- Ag5Cu3 (space group Pmm2): DFT (PBEsol) a-axis lattice constant 2.816 angstrom, cell length b 5.691 angstrom, cell parameter along the c axis 7.350 angstrom
- zinc blende beryllium selenide, Te substituting for Be, 1 out of 27: r2SCAN meta-GGA a-axis lattice constant 5.228 angstrom, average distance from the dopant site to its 4 nearest neighbors 2.761 angstrom, relative variation of the volume per atom 3.540 %
- TiCoPtGa (space group R3m): DFT (PBEsol) a-axis lattice constant 4.259 angstrom, cell parameter along the c axis 10.41 angstrom
- K4V2O7 (potassium pyrovanadate) (space group C2/m): HSE06 hybrid DFT a-axis lattice constant 10.34 angstrom, cell length b 6.261 angstrom, cell parameter along the c axis 7.275 angstrom, conventional unit cell angle β 101.5 ° [observed: a = 10.222, b = 6.231, c = 7.282 Å (powder X-ray diffraction, on the paper's own axes)]
- MgY2N (space group P63/mmc): r2SCAN meta-GGA a-axis lattice constant 3.492 angstrom, cell parameter along the c axis 16.79 angstrom
- ZrWSi (space group Pnma): r2SCAN meta-GGA a-axis lattice constant 6.959 angstrom, cell length b 3.543 angstrom, cell parameter along the c axis 8.201 angstrom, theoretical density 9.958 g/cm3, ⟨dNN⟩ 2.602 angstrom, min. internuclear distance 2.534 angstrom
- Y3SeS2 (space group P-3m1), Hf substituting for Y (next to 6 S), 1 out of 12: r2SCAN meta-GGA a-axis lattice constant 3.941 angstrom, cell parameter along the c axis 9.643 angstrom, average distance from the dopant site to its 6 nearest neighbors 2.670 angstrom, relative variation of the volume per atom -1.786 %
- HgGaAlTe4 (space group I-4), In substituting for Hg, 1 out of 5: r2SCAN meta-GGA a-axis lattice constant 6.265 angstrom, cell parameter along the c axis 11.87 angstrom, average distance from the dopant site to its 4 nearest neighbors 2.932 angstrom, relative variation of the volume per atom 1.147 %
- W2Mo7Pt3 (space group Pm), Ti substituting for Mo (site 3 of 4), 1 in 14: DFT (PBEsol) a-axis lattice constant 5.594 angstrom, cell length b 3.887 angstrom, cell parameter along the c axis 8.883 angstrom, average distance from the dopant site to its 12 nearest neighbors 2.797 angstrom, relative variation of the volume per atom 0.197 %
- Hf2Cu3Ga (space group Fmmm), Ag substituting for Cu (site 1 of 2), doped with 5.56% silver: r2SCAN meta-GGA (remark: doubtful: the cells may differ in a second way, such as a distortion that only some of them made, so their differences needn't come from the stated change) a-axis lattice constant 6.038 angstrom, cell length b 8.456 angstrom, cell parameter along the c axis 14.69 angstrom, average distance from the dopant site to its 3 nearest neighbors 2.515 angstrom, relative variation of the volume per atom 0.897 %
- La3RuTe2 (space group I4/mmm): r2SCAN meta-GGA a-axis lattice constant 4.521 angstrom, cell parameter along the c axis 18.94 angstrom
- filled skutterudite BaRu4Sb12: DFT (PBEsol) a-axis lattice constant 9.305 angstrom [observed: a = 9.315 Å (powder, X-ray diffraction)]
- Mg3Pt12Ge (space group P4/mmm): DFT (PBEsol) a-axis lattice constant 3.903 angstrom, cell parameter along the c axis 15.69 angstrom
- MgCdSSe (space group P4/mmm): DFT (PBEsol) a-axis lattice constant 3.849 angstrom, cell parameter along the c axis 5.440 angstrom
- akimotoite (magnesium metasilicate) (space group R-3), Pd substituting for Si, 1 out of 14: HSE06 hybrid DFT a-axis lattice constant 4.754 angstrom, cell parameter along the c axis 13.58 angstrom, average distance from the dopant site to its 6 nearest neighbors 1.954 angstrom, relative variation of the volume per atom 1.407 %
- Ca2Ag3In2 (space group C2/m): r2SCAN meta-GGA a-axis lattice constant 11.33 angstrom, cell length b 4.510 angstrom, cell parameter along the c axis 7.208 angstrom, theoretical density 6.225 g/cm3, ⟨dNN⟩ 2.936 angstrom, conventional unit cell angle β 113.5 °
- YPd4Zn8 (space group C2/m), Al substituting for Zn (12-fold site), 1 out of 16: r2SCAN meta-GGA a-axis lattice constant 10.21 angstrom, cell length b 8.699 angstrom, cell parameter along the c axis 5.402 angstrom, average distance from the dopant site to its 12 nearest neighbors 2.806 angstrom, relative variation of the volume per atom 0.092 %
- ordered Cs0.5Rb1.5CdSn (space group Pm): r2SCAN meta-GGA a-axis lattice constant 7.152 angstrom, cell length b 6.785 angstrom, cell parameter along the c axis 7.413 angstrom
- β-iron disilicide, Co substituting for Fe (site 2 of 2), 1 out of 8: r2SCAN meta-GGA a-axis lattice constant 9.876 angstrom, cell length b 7.700 angstrom, cell parameter along the c axis 7.757 angstrom, average distance from the dopant site to its 8 nearest neighbors 2.358 angstrom, relative variation of the volume per atom 0.597 %
- CaTiSb2 (space group R3m), Lu substituting for Ca, 1 out of 7: r2SCAN meta-GGA a-axis lattice constant 4.106 angstrom, cell parameter along the c axis 21.74 angstrom, average distance from the dopant site to its 6 nearest neighbors 3.103 angstrom, relative variation of the volume per atom -1.120 %
- Ba2HfNbO6 (space group I4/mmm), F substituting for O, 1 in 18: r2SCAN meta-GGA a-axis lattice constant 5.876 angstrom, cell parameter along the c axis 8.279 angstrom, average distance from the dopant site to its 2 nearest neighbors 2.191 angstrom, relative variation of the volume per atom 0.887 %
- Mg5Ni (space group P4/mmm): r2SCAN meta-GGA a-axis lattice constant 3.134 angstrom, cell parameter along the c axis 11.83 angstrom, theoretical density 2.575 g/cm3, ⟨dNN⟩ 2.889 angstrom, min. internuclear distance 2.644 angstrom
- La6P3As2Bi (space group P-1): r2SCAN meta-GGA a-axis lattice constant 4.373 angstrom, cell length b 8.819 angstrom, cell parameter along the c axis 9.825 angstrom
- MnCoPdNi (space group P42/mmc), Au substituting for Co, 1 out of 8: r2SCAN meta-GGA a-axis lattice constant 3.756 angstrom, cell parameter along the c axis 7.348 angstrom, average distance from the dopant site to its 12 nearest neighbors 2.692 angstrom, relative variation of the volume per atom 1.299 %